According to DFT (r2SCAN), orthorhombic ordered Cd₀.₅Hg₀.₅S₀.₅Se₀.₅ (Pmm2, #25) ((001) biaxial strain, ε = +3.6%) has a cell volume per atom of 27.8 Å³/atom.
When Sn (Fd-3m) is measured, the bulk modulus is 42.5 GPa (semiconducting form). At the MACE-MPA-0 (machine-learned potential) level, alpha-Sn (Fd-3m) shows a B0 of 36 GPa.
At the DFT (PBE) level, hexagonal Hf₃Al₃C₅ (P6₃/mmc, #194) ((101̄0) biaxial strain, ε = +1%) shows a DOS within ~0.4 eV of EF of 0.084 states/eV per atom, an elastic strain energy of 3.173 meV per atom and a mean in-plane stress σ∥ (positive = tensile) of 4.236 GPa.
According to PBEsol+U, orthorhombic ordered Mg₀.₅Zn₀.₅Se₀.₅Te₀.₅ (Pmm2, #25) ((001) biaxial strain, ε = +1%) (remark: without LO-TO splitting) has a top zone-centre optical mode of 280 cm-1.
At the DFT (PBE) level, orthorhombic PtNi₂ (Immm, #71) shows a net magnetic moment μ of 0.58 μ_B/atom.
According to PET-MAD-S 1.6 (machine-learned potential), GeSn4SeTe4 (I4mm) has a lowest zone-centre optic mode frequency (negative when imaginary) of -91.83 cm-1.
At the DFT (PBEsol) level, tetragonal MgLa₂O₄ (I4/mmm, #139) (under +2.25% shear between [110] and [001]) shows an elastic strain energy of 1.700 meV per atom and a shear component of the stress tensor of 1.813 GPa.
At the DFT-LDA level, hexagonal LaRu₃GeSi (P6/mmm, #191) shows a DOS within ~0.4 eV of EF of 0.860 states/eV per atom.
At the DFT (PBEsol) level, VCrN2 (Pmm2) shows a density ρ of 6.748 g/cm³, an average nearest-neighbor distance ⟨dNN⟩ of 2.015 Å, a lattice parameter a of 2.592 Å, a b-axis lattice constant of 2.677 Å, a lattice parameter c of 4.645 Å and an average distance from the V site to its 6 nearest neighbors of 2.022 Å.
According to DFT (PBE), trigonal YLuAl₂O₆ (P3̄m1, #164) ((0001) biaxial strain, ε = -1.6%) has a lattice parameter a of 3.375 Å, a lattice parameter c of 11.68 Å, a density ρ of 5.966 g/cm³, an average nearest-neighbor distance ⟨dNN⟩ of 1.942 Å, a smallest first-neighbour distance of lutetium of 2.208 Å and a distance from lutetium to the furthest atom in its first coordination sphere of 2.208 Å.
At the DFT (PBEsol) level, orthorhombic KBiHf₂O₆ (Amm2, #38) ((100) biaxial strain, ε = +0.75%) shows a cell volume per atom of 14.1 Å³/atom.
At the PBEsol0 level, hexagonal CaCdAsI (P6̄m2, #187) shows a calculated Eg of 0.44 eV.
According to GFN1-xTB (tight binding), trigonal In₆SbAs₂P₃ (P31m, #157) ((0001) biaxial strain, ε = +1%) has a lowest zone-centre optic mode frequency (negative when imaginary) of 25.37 cm-1.
At the revPBE level, hexagonal Ba₃SrNb₂O₉ (P6₃/mmc, #194) (pressure: 6 GPa) shows a reciprocal of the direction-averaged inverse hole effective mass of 2.656 mₑ.
According to DFT (PBE), an isolated sheet of MoTe₂ (+2.4% uniaxial strain along the shortest lattice vector) (remark: without LO-TO splitting) has a top zone-centre optical mode of 275 cm-1.
At the PBE+D3(BJ) level, trigonal Na₂VF₆ (P3̄m1, #164) shows a spin polarization P close to the Fermi level of 100 % and a largest on-site spin moment of 0.962 μ_B.
Experimentally, unstrained Mn3SnN (perovskite, Pm-3m) has a saturation moment per atom of 0.396 μB (ferromagnetic, per Mn atom). According to DFT-LDA, Mn3SnN (R-3m) (+0.8% biaxial strain in the (0001) plane) has a net magnetic moment μ of 0.00 μ_B/atom.
According to DFT (PBEsol), tetragonal HfWO₄ (P4/mmm, #123) (ε_biax = +3% in the (110) plane, all other strains zero) has an average nearest-neighbor distance ⟨dNN⟩ of 2.168 Å, a smallest first-neighbour distance of tungsten of 2.159 Å and a distance from tungsten to the furthest atom in its first coordination sphere of 2.159 Å.
At the PET-OMat-S (machine-learned potential) level, cubic W₃Ni (Pm3̄m, #221) shows a B0 of 282 GPa.
At the DFT (PBEsol) level, LaLuO3 (P3m1) (+2% biaxial strain in the (0001) plane, other dimensions held) shows a lowest zone-centre optic mode frequency (negative when imaginary) of 93.21 cm-1, a direction-averaged optical dielectric constant of 4.748, a static refractive index n(0) averaged over directions of 2.179 and a Δn (ne − no) of -0.027.
According to DFT (PBE), tetragonal ordered Sr₀.₅Ca₀.₅CoO₂ (I4/mmm, #139) has a lattice parameter a of 5.424 Å, a lattice parameter c of 6.840 Å, a density ρ of 5.108 g/cm³, an average nearest-neighbor distance ⟨dNN⟩ of 2.081 Å, a smallest first-neighbour distance of calcium of 2.569 Å and a distance from calcium to the furthest atom in its first coordination sphere of 2.569 Å.
At the GFN1-xTB (tight binding) level, hexagonal close-packed Ru ((0001) biaxial strain, ε = +2.25%) (remark: without LO-TO splitting) shows a top zone-centre optical mode of 200 cm-1.
According to DFT (PBEsol), tetragonal AgAsO₂ (P4mm, #99) (pressure: 1.5 GPa) (remark: without LO-TO splitting) has a top zone-centre optical mode of 387 cm-1.
According to TASK, tetragonal SnMgS₂ (P4mm, #99) has an electron effective mass m* of 0.30 mₑ.
Experimentally, unstrained GeS0.5Se0.5 (alloy, Pnma) has a smallest direct gap of 1.38 eV (polarised absorption and photoreflectance). According to rVV10, orthorhombic ordered GeS₀.₅Se₀.₅ (Pmn2₁, #31) (under +2.4% shear between [100] and [001]) has a calculated minimum vertical band gap of 1.138 eV.
At the DFT (r2SCAN) level, monoclinic TiGeN₂O (Cc, #9) (under +0.75% shear between [001] and [100]) shows an electron effective mass m* of 2.14 mₑ.
At the DFT (PBE) level, tetragonal CaAl₂HfO₆ (P4/mmm, #123) shows a lowest zone-centre optic mode frequency (negative when imaginary) of -206.0 cm-1.
According to DFT (PBE), tetragonal Zr₂CN (P4/mmm, #123) (P4/mmm ordering, 67% unlike pairs) has a density ρ of 6.883 g/cm³ and an average nearest-neighbor distance ⟨dNN⟩ of 2.322 Å.
According to MACE-MPA-0 (machine-learned potential), FeCoB2 (Pmn21) (+1.5% biaxial strain in the (010) plane) has a cell volume per atom of 7.9 Å³/atom.
According to DFT (r2SCAN), monoclinic Cs₄P₂S₅ (Cm, #8) (remark: doubtful: it includes the strain energy of another functional's geometry) has a ΔHf of -1.05 eV/atom.
At the DFT-LDA level, tetragonal Cu₃F₂Br₄ (I4/mmm, #139) shows a cell volume per atom of 21.2 Å³/atom.
According to WC, trigonal Ta₂NbMoP₄ (P3m1, #156) ((0001) biaxial strain, ε = +4.5%) has a calculated Eg of 0.00 eV.